Simulation summary

Calculations on a sheet of WMoS2Se2 (Cm) (1 layer) with PBE+D3(BJ) yield an energy of cleavage of 0.54 J/m^2.
Calculations on a zinc substitutional on lithium (Zn_Li) (site 2 of 2) in monoclinic Li4CuFeCl8 (C2/m) (1 out of 8) with DFT-PBE yield a density of electronic states g(E) within roughly 0.4 eV on either side of the Fermi level of 0.259 states/eV per atom, a spin polarisation in the vicinity of the Fermi level of -80.23 %, a net spin magnetization integrated over the cell of 9 Bohr magnetons and a maximum atom-resolved spin moment of 3.685 Bohr magnetons.
With DFT-PBEsol, we obtain for a slab cut parallel to the (110) plane of cobalt metal (~9 Å thick, outermost Co replaced by Ir) a mean nearest-neighbour (NN) spacing of 2.445 Å, a thickness d from the bottommost to the topmost atom of 7.499 Å and a substituent–host NN distance in the slab of 2.477 Å.
Calculations on Tl substituting for Sn (site 1 of 4) in Sn2Ge2SSe3 (Pm) (12.5% Tl) with rVV10 yield a unit-cell edge length a of 8.906 Å, a cell length b of 4.042 Å, a unit-cell parameter c of 11.62 Å, a mean dopant-site bond length (CN = 3) of 3.098 Å and a relative change in volume per atom of -0.301 %.
With DFT-PBEsol, we obtain for the (100) surface of Ti3Cr2N5 (C2/m) (8.4 Å film) a calculated E_gap of 0.00 eV.
With MACE-MPA-0 (machine-learned potential), we obtain for the (100) surface of TaV (Cmmm) (8.0 Å film) an E_surf of 2.52 J/m^2.
Calculations on rhombohedral germanium(II) sulfide (R3m) with rev-vdW-DF2 yield a shear modulus (VRH average) of 28.56 GPa, a polycrystalline Young's modulus (Hill) of 70.37 GPa, a c11 of 106.3 GPa, a c12 of 30.40 GPa, a c13 of 28.48 GPa and a c33 of 43.89 GPa.
With DFT-PBE, we obtain for a (11-20) slab of ferroelectric lithium metatantalate (t_film = 5.1 Å) (remark: doubtful: it includes the strain energy of another functional's geometry) an E_surf of 1.02 J/m^2.
With HSEsol, we obtain for the (11-20) surface of CdHgSeTe (R3m) (8.9 Å film) a VBM depth below vacuum of 5.79 eV.
Calculations on a (001) slab of monoclinic Co2GeSi (P21) (t_film = 9.1 Å) with DFT-PBE yield a vacuum work function of 4.49 eV.
Calculations on a (11-20) slab of trigonal CdHgTe2 (P3m1) (t_film = 9.2 Å) with DFT-r2SCAN yield a VBM depth below vacuum of 5.45 eV.
With DFT-PBE, we obtain for a neutral Si vacancy in Ta3NbC3Si (Immm) (32-atom cell) a density of electronic states g(E) within roughly 0.4 eV on either side of the Fermi level of 0.396 states/eV per atom.
With DFT-PBEsol, we obtain for a neutral P vacancy (next to 3 Al and 3 In) in In2AlP3 (P-3m1) (24-atom cell, from the pure elements) an energy of formation of 0.46 eV.
Calculations on monoclinic Al4As3Sb (Cm) with PET-OMat-S (machine-learned potential) yield an enthalpy of formation of -0.38 eV per atom.
With PBE+SOC, we obtain for LaY2 (P-6m2) a density of electronic states g(E) within roughly 0.4 eV on either side of the Fermi level of 1.682 states/eV per atom.
With DFT-PBE, we obtain for a (001) slab of B27 iron monoboride (t_film = 4.0 Å) a magnetic moment per atom of 1.00 Bohr magnetons per atom.
Calculations on triclinic Sn3GeSi8 (P1) with GFN1-xTB (tight binding) yield a V/N of 24.2 A^3/atom.
Calculations on a (010) slab of orthorhombic ditantalum pentoxide (Cmmm) (t_film = 19.7 Å) with DFT-PBE yield a calculated direct gap Eg,dir of 1.938 eV. Experimentally, bulk Ta2O5 (Amm2) has a band gap of 4.0 eV (powder, diffuse reflectance).
Calculations on the (11-20) surface of InAlPAs (R3m) (12.2 Å film) with DFT-PBEsol yield a CBM depth below vacuum of 4.17 eV.
Calculations on orthorhombic niobyl arsenate (Pnma) with DFT-r2SCAN yield a calculated E_gap of 2.85 eV.
With r2SCAN+D3(BJ), we obtain for N substituting for O (site 1 of 3) in β-Ga2O3 (C2/m) (1 in 18) a net spin magnetization integrated over the cell of 1 Bohr magnetons and a maximum atom-resolved spin moment of 0.646 Bohr magnetons.
Calculations on Cd4Zn2Se3Te3 (Cm) with PET-MAD-S 1.6 (machine-learned potential) yield a shear modulus (VRH average) of 16.69 GPa and a polycrystalline Young's modulus (Hill) of 44.56 GPa.
With DFT (LDA), we obtain for Ta substituting for W in NbWS2Se2 (P3m1) (1 in 4) (remark: doubtful) a density of electronic states g(E) within roughly 0.4 eV on either side of the Fermi level of 0.500 states/eV per atom.
With DFT (LDA), we obtain for a neutral silver antisite on the aluminum site (Ag_Al) in rhombohedral AgAl (R-3m) (Ag-rich environment, 32 atoms per supercell) an energy of formation of -0.25 eV.